Simulation summary

HSEsol predicts that Bi2 Ge2 Se5 (space group #160) has a theoretical minimum direct energy gap of 0.416 eV.
PET-OMat-S+D3(BJ) (machine-learned potential) gives Ba1 O3 Zr1 (space group #140) a V/N of 14.9 Å³ per atom. In experiments on Ba1 O3 Zr1 (Pm-3m), the volume is 14.73 Å³/atom (diffraction).
r2SCAN meta-GGA gives Ba1 Cu1 Ir1 Ni1 (space group #160) an intrinsic resistivity at 300 K of 22.4 micro-ohm cm.
HSE06 hybrid DFT predicts that VCr2 (space group Fd-3m) has a near-Fermi-level density of states (DOS, window half-width ≈ 0.4 eV) of 0.761 states/eV per atom and a highest Γ-point phonon frequency of the simulation cell of 473.6 1/cm.
PBEsol+DMFT predicts that NiAuIn (space group Imma) has a maximum PM-phase persistent d-shell moment of 0.066 Bohr magnetons, a largest instantaneous d-shell moment m<sub>inst</sub> of 0.976 Bohr magnetons and a QP mass enhancement of 1.293.
PET-OMat-S (machine-learned potential) predicts that Ga4 Mg1 Pt2 Sr1 (space group #38) has a formation energy per atom of -0.61 eV atom⁻¹.
HSEsol predicts that Ge1 O2 (space group #119) has a theoretical minimum direct energy gap of 5.733 eV. Measurements on Ge1 O2 (rutile, P42/mnm) find a band gap of 4.68 eV.
mBEEF predicts that RbBiSeTe (space group R3m) has a formation energy per atom of -0.74 eV atom⁻¹.
DFT (PBEsol) gives Al1 Be1 In1 Se2 Te2 (space group #5) a transverse elastic wave velocity in the polycrystal of 2.115 km s⁻¹, an elastic Debye temperature θ<sub>D</sub> of 234.1 K and a harmonic mean of the directional hole effective masses of 0.301 m₀.
r2SCAN meta-GGA predicts that Ga1 Ru6 Sn4 Zn1 (space group #191) (remark: doubtful) has a G<sub>VRH</sub> of 56.48 GPa, a Hill-averaged Young's modulus of 149.8 GPa, an elastic tensor component C<sub>11</sub> of 213.0 GPa, an elastic tensor component C<sub>12</sub> of 124.4 GPa, an elastic tensor component C<sub>13</sub> of 88.34 GPa and an elastic tensor component C<sub>33</sub> of 268.7 GPa.
DFT (PBEsol) gives In4 S2 Se3 Te1 (space group #1) (remark: doubtful) an ε<sub>∞</sub> (isotropic average) of 8.276 and a static refractive index n(0) averaged over directions of 2.877.
optB88-vdW gives Al2 Mo1 Ti1 (space group #123) a V/N of 15.8 Å³ per atom.
rVV10 gives Li1 S2 Sb1 (space group #62) a V/N of 22.8 Å³ per atom.
SevenNet-l3i5 (machine-learned potential) gives Au2 K1 P1 Se4 (space group #23) (3 GPa) (remark: doubtful: it relaxed to a cell whose proportions differ from the given one's by over 8%; without LO-TO splitting) a highest phonon wavenumber at q = 0 (without LO–TO splitting) of 340 1/cm.
vdW-DF3-opt2 predicts that Rh1 Sc3 Si2 Y3 (space group #189) has a formation energy per atom of -0.69 eV atom⁻¹.
DFT (PBEsol) gives Cr1 Fe1 Pt2 (space group #119) a total magnetic moment per atom of 0.12 μ_B/atom.
PET-OMat-S (machine-learned potential) gives Ag1 In1 Mg2 Se4 (space group #121) a lowest Γ-point phonon frequency excluding acoustic modes (imaginary reported as negative) of 43.76 1/cm.
r2SCAN+rVV10 gives Pb4Te2Br3Cl (space group Cm) a D<sub>calc</sub> of 6.605 g/cm³, an average nearest-neighbor distance of 3.047 Å, a length of lattice vector a of 19.69 Å, a length of lattice vector b of 4.496 Å, a length of lattice vector c of 7.785 Å and an angle β between the conventional lattice vectors a and c of 97.58 degrees.
r2SCAN+rVV10 predicts that SnZr2S2Se4 (space group C2) has a formation energy per atom of -1.22 eV atom⁻¹.
r2SCAN+rVV10 predicts that B1 Co1 Mn1 (space group #46) has a V/N of 9.2 Å³ per atom.
HSE06 hybrid DFT predicts that La3 O2 Sn1 (space group #69) has a near-Fermi-level density of states (DOS, window half-width ≈ 0.4 eV) of 0.311 states/eV per atom.
HSE06 hybrid DFT gives Ge1 Mo1 O2 (space group #166) (-3% uniaxial strain parallel to [11-20]) a near-Fermi-level density of states (DOS, window half-width ≈ 0.2 eV) of 0.287 states/eV per atom, a mean carrier speed at the Fermi energy of 6.826 10⁵ m/s and a σ<sub>uniaxial</sub> (tensile > 0) of -6.135 GPa.
DFT (PBEsol) gives Au3 Ge1 (space group #221) (remark: without LO-TO splitting) a highest phonon wavenumber at q = 0 (without LO–TO splitting) of 128 1/cm.
DFT (PBEsol) predicts that Cu3 Pt1 (space group #166) has a lowest Γ-point phonon frequency excluding acoustic modes (imaginary reported as negative) of -45.02 1/cm.